Calculated properties

Compound; Symmetry; Case; expt.; Functional; Remark; Result
Sn3SSe5; -; Cl substituting for Se (site 4 of 5) in a sheet, 1 in 15; -; r2SCAN; -; substitution energy E_sub -0.72 eV
Cs2PbO3 (cesium lead oxide); Cmc21, no. 36; Sn replacing Pb, 1-in-6 replacement; -; PET-OMat-S (machine-learned potential); -; substitution energy E_sub -2.15 eV
MnBi2Se2Te2; R-3m, no. 166; -; -; LDA (VWN); -; max. atomic spin moment m_s 4.201 Bohr magnetons
Fe2AlB2 MAB phase; -; -; ordered moment = 1.4 μB (orthorhombic AlFe2B2 type, for Fe, neutron powder diffraction); rSCAN; -; "electronic density of states near the Fermi level (within about 0.4 eV) 0.223 states/eV per atom; spin polarization P close to the Fermi level 10.13 %; max. atomic spin moment m_s 1.570 Bohr magnetons"
HgZnSeTe; R3m, no. 160; (11-20) facet, t_film = 6.5 Å; -; r2SCAN; -; conduction band minimum below the vacuum level 4.16 eV
alpha-germanium(II) sulfide; -; sheet, 1-layer; GeS (Pnma): electron affinity = 4.11 eV (photoemission ionisation energy minus band gap); rev-vdW-DF2; -; conduction band minimum below the vacuum level 3.52 eV
TiNbO4; P21/c; (001) surface, 7.6 Å film; -; PBE; -; E_vac − E_F 4.03 eV
Al3As2Bi; I-4m2, no. 119; (100) facet, t_film = 4.2 Å; -; LAK; -; conduction band minimum below the vacuum level 3.38 eV
hcp Sc; P63/mmc; -; volume = 25.00 Å³/atom (diffraction); PBEsol; -; V/N 23.6 Å^3/atom
LaYH6O6; P-6, no. 174; -; -; LDA; -; "mass density 4.480 g/cm³; mean distance to the closest neighbouring atom 1.190 Å; lattice parameter along the a axis 6.271 Å; c-axis lattice parameter 3.590 Å; average distance d_avg from La to the 9 nearest atoms 2.502 Å; average distance d_avg from Y to the 9 nearest atoms 2.400 Å"
delta-hafnium(III) nitride; -; (001) facet, t_film = 6.8 Å; bulk HfN (Fm-3m): band gap = 0 eV (a metal, no gap); PBEsol; -; calculated E_gap 0.00 eV
Bi4S3Te3; Cm, no. 8; neutral Bi-site vacancy (site 3 of 4), supercell of 30 atoms; -; PBE+D3(BJ); -; "mean radial displacement of the defect's first coordination shell (positive outward) 0.257 Å; maximum atomic displacement in the host lattice 0.860 Å"
CdZnSe2 (cadmium zinc selenide); Pmc21, no. 26; (010) facet, t_film = 14.4 Å; -; PET-OMat-S+D3(BJ) (machine-learned potential); -; surface energy per unit area 0.46 J/m²
magnesium germanium nitride (MgGeN2); P3m1, no. 156; (11-20) facet, t_film = 6.5 Å; -; PET-OMat-S (machine-learned potential); -; surface energy per unit area 1.10 J/m²
Zn2AsBr; R3m, no. 160; (11-20) facet, t_film = 6.1 Å; -; HSE06; -; calculated E_gap 2.32 eV
indium gallium zinc oxide (InGaZnO4); R3m, no. 160; (11-20) facet, t_film = 6.6 Å; -; PBEsol; -; IP 6.38 eV
TiRuO4 (titanium ruthenium oxide); Cmmm, no. 65; (010) facet, t_film = 6.6 Å; -; PBEsol; doubtful; E_vac − E_F 5.59 eV
AgPtGa8; C222; -; -; r2SCAN; doubtful; electronic density of states near the Fermi level (within about 0.4 eV) 0.318 states/eV per atom
Pt2CuAl6; I4/mmm; (100) surface, 6.2 Å film; -; PBE; -; surface energy per unit area 1.33 J/m²
lanthanum yttriate (LaYO3); R32, no. 155; (10-10) facet, t_film = 6.9 Å; -; r2SCAN; -; surface energy per unit area 0.98 J/m²
Ge3Si3N8; Pm, no. 6; -; -; r2SCAN; -; V/N 11.3 Å^3/atom
PbGe5; P21; -; -; RPBE; -; V/N 24.8 Å^3/atom
Fe2AsCl; P4mm, no. 99; sheet, 3-layer-thick film; -; rev-vdW-DF2; -; cleaving energy 0.37 J/m²
HfZrCu intermetallic; I4mm, no. 107; (100) facet, t_film = 7.9 Å; -; PBEsol; -; calculated E_gap 0.00 eV